Calculated properties

Sc₂Sn₂O₇ [Fd-3m] | DFT (PBEsol) | atomic volume 11.6 Å³/atom
sodium hydride (NaH) [Fm-3m] | DFT (PBEsol) (remark: without LO-TO splitting) | maximum zone-center phonon frequency (no LO-TO splitting) 520 cm^-1; vs lab value: highest zone-centre phonon = 500.3 cm⁻¹ (powder, zone-centre TO phonon)
WMoS₄ [Pm], -0.5% biaxial strain in the (001) plane | PBE+D3(BJ) | lattice parameter a 5.438 Å | cell parameter along the b axis 3.140 Å | c-axis length 6.293 Å | density 6.585 g/cm3 | avg. NN distance rNN 2.398 Å | shortest S–X distance (X in the first shell) 2.396 Å
In₄AlGa₃P₆As₂ [Pm], -2.4% biaxial strain in the (001) plane | GFN1-xTB (tight binding) | E_strained − E_unstrained 10.93 meV per atom | average in-plane stress (tensile positive) -3.098 GPa
CuTiS₂ [P-3m1] | DFT (PBEsol) (remark: doubtful: it includes the strain energy of another functional's geometry) | heat of formation -0.99 eV atom⁻¹
TiSnS₄ [Pc], +1.2% biaxial strain in the (001) plane | DFT (r2SCAN) | calculated bandgap energy 0.15 eV
AuScCl₄ [C2/m] | PBE+D3(BJ) (remark: doubtful) | hole eff. mass (directional harmonic avg.) 1.752 m0
ZnGeCSe [I212121], +4.5% biaxial strain in the (100) plane | DFT (PBEsol) | calculated bandgap energy 0.20 eV
In₃GaO₆ [R3] | r2SCAN+rVV10 (remark: doubtful) | hole eff. mass (directional harmonic avg.) 1.637 m0
RbAu3Se2 [P-3m1] | DFT (PBE) | atomic volume 32.1 Å³/atom; vs lab value: volume = 28.17 Å³/atom (diffraction)
Co₂Cu₂Al [Imm2] | EAM (force field) (remark: doubtful: it relaxed to a cell whose proportions differ from the given one's by over 8%) | atomic volume 12.5 Å³/atom
hexagonal cesium cadmium bromide | DFT (r2SCAN) | εs 9.8